Computed values

| Formula | Symmetry | System | Method | Result | experiment |
|---|---|---|---|---|---|
| WSe2: monolayer WSe2 with 2 O added and 1 Se removed, structure 73c4ca | - | - | Our DFT code (PBEsol) | E − E_start 0.53 eV | - |
| Y2O2Te (yttrium oxytelluride) | I4/mmm | - | HSE | calculated Eg^dir 3.04 eV; D_calc 5.88 g/cm3; decomposition energy ΔEd (compound minus competing phases) -102 meV per atom | - |
| LiBiCdCl6 | P312 | (0001) surface, against: GaAs | r²SCAN+rVV10 | E_vac − E_VBM (semilocal DFT) 8.14 eV; electron affinity at the semilocal level 4.80 eV | - |
| Ca-doped Ga24In12N36 layer with a thickness of 10 nm | - | - | VASP (HSE06 on PBE+U geometries) | defect level position above Ev 0.4976 eV; activation energy for electron capture 0.577 eV; decimal logarithm of the non-radiative Shockley–Read–Hall lifetime -3.87 s; log₁₀ η_int at 10 A/cm² 1.92 % | - |
| V2Mo2O11 | P-1 | (1-10) surface | r²SCAN+rVV10 | E_vac − E_VBM (semilocal DFT) 8.11 eV; electron affinity at the semilocal level 6.46 eV | - |
| TlCo2S2 | I4/mmm | spin-restricted | r²SCAN | formation energy -0.3 eV per atom | - |
| CuSCN | P63mc | - | r²SCAN+rVV10 | calculated Eg^dir 2.63 eV | CuSCN (rhombohedral beta-CuSCN, R3m): smallest direct gap = 3.84 eV (film, UV-vis absorption) |
| LaLuAl2O6 | Pmn21 | - | DD-r²SCANH with spin-orbit coupling | calculated band gap 7.8 eV | - |
| Ca5Au3 | I4/mcm | (001) face | GGA-PBE | E_surf 0.5 J/m² | - |
| Ti2Ge2SbSe | P4/nmm | - | r²SCAN | formation energy -0.7 eV per atom | - |
| GaAs with 42% GaP, doped with 10^19.3 cm⁻³ Zn, grown at 1000 °C with anion share 0.6 and 10^−1 bar of hydrogen, annealed at 475 °C | - | - | HSE (33% exact exchange) with charged-cell correction | acceptor ionization energy 0.0336 eV | - |
| BaAc2Pd2Pt | Cmcm | - | r²SCAN+rVV10 | calculated band gap 0.0 eV | - |
| anyuiite (AuPb2) | - | (100) face | GGA-PBE | work function Φ 3.8 eV | - |
| Ga in Si(001) at −1.6% strain under Al at Δμ = −0.4 eV | - | - | Our DFT code (r²SCAN) | surface energy γ 1.40 J/m²; surface-clearing potential -0.520 eV; separation from the nearest phase boundary 0.12 eV; energy of segregation -1.39 eV | - |
| RuAsSe | P21/c | - | r²SCAN+rVV10 | D_calc 8.07 g/cm3; decomposition energy ΔEd (compound minus competing phases) 36 meV per atom; cohesive energy Ec 4.65 eV per atom | density = 8.11 g/cm³ (arsenopyrite type, 298 K, X-ray density) |
| BaCdZnF6 | Cmcm | - | r²SCAN | net magnetization 0.0 μB per atom | - |